Calculated properties

trigonal WAl2O6 (P-31m), at p = 7.5 GPa | PET-MAD-S 1.6 (machine-learned potential) | volume per atom 9 Å³ per atom
tetragonal PbZr3O8 (I-42m) | AM05 | volume per atom 12 Å³ per atom
CuGaSTe (I212121) | PET-OMAD-S (machine-learned potential) | volume per atom 22 Å³ per atom
orthorhombic Ga2RhMg3 (Immm), +1% uniaxial strain parallel to [100] | HSE (remark: doubtful: it relaxed to a cell whose proportions differ from the given one's by over 8%) | volume per atom 18 Å³ per atom
Ga2AlN3 (Imm2), +2% biaxial strain in the (001) plane | GGA-PBEsol | volume per atom 11 Å³ per atom
orthorhombic Al5MoTi2 (Pmmm) | MS-B86bl | volume per atom 16 Å³ per atom
full-Heusler AlFe2Ta, (110) in-plane biaxial strain of +2.4% | GGA-PBEsol | volume per atom 13 Å³ per atom
trigonal ZrSiCSn (P3m1) | HISS | volume per atom 19 Å³ per atom
tetragonal W5TiSi4 (P4/mmm) | GGA-PBEsol | volume per atom 14 Å³ per atom
tetragonal Pd5CuTi2 (I4/mmm), (001) in-plane biaxial strain of -3.6% | CHGNet 0.3.0 (machine-learned potential) | volume per atom 15 Å³ per atom
monoclinic ordered K0.5Na0.5TlI2 (P2/m), -1.5% uniaxial strain parallel to [100] | SevenNet-l3i5 (machine-learned potential) | volume per atom 43 Å³ per atom
monoclinic Sn3S4Se2 (Cm) | LDA | volume per atom 23 Å³ per atom
orthorhombic ordered Ba0.5Ca0.5Cu2Si2 (Cmmm) | MACE-MPA-0 (machine-learned potential) | volume per atom 18 Å³ per atom
4Hb-tantalum(IV) sulfide (P63/mmc), (0001) in-plane biaxial strain of -0.5% | r²SCAN+D3(BJ) | volume per atom 19 Å³ per atom; vs observed: unstrained TaS2 (Fmm2): volume = 35.06 Å³/atom (diffraction)
tetragonal TlInTe2 (I4/mcm), at 6 GPa | HSE | volume per atom 28 Å³ per atom; vs observed: TlInTe2 (I4/mcm) at ambient pressure: volume = 32.28 Å³/atom (diffraction)
monoclinic ordered Nb0.5Ta0.5Al3 (C2/m) | r²SCAN | volume per atom 16 Å³ per atom
Zr3C2 (P-3m1) | GGA-PBEsol | volume per atom 15 Å³ per atom
monoclinic PbLi2GeSe3S (Cm) | MS0 | volume per atom 24 Å³ per atom
Cu2HgSiSSe3 (Cm) | HSE03 | volume per atom 22 Å³ per atom
tetragonal ordered CoNiAs0.25P0.75 (I4mm), at p = 2.5 GPa | PET-OMAD-S (machine-learned potential) | volume per atom 11 Å³ per atom
orthorhombic ordered Mg0.5Zn0.5S0.25Te0.75 (Pmm2), +1% uniaxial strain parallel to [100] | LDA | volume per atom 28 Å³ per atom
hexagonal GaNi6Ta (P-6m2) | PET-OMat-S (machine-learned potential) | volume per atom 12 Å³ per atom
tetragonal Co3MnRh2Ti6 (I4mm) | MACE-MPA-0 (machine-learned potential) | volume per atom 14 Å³ per atom
orthorhombic ordered Rb0.5K0.5Sr0.75Ca0.25P (Fmm2) | GGA-PBEsol | volume per atom 35 Å³ per atom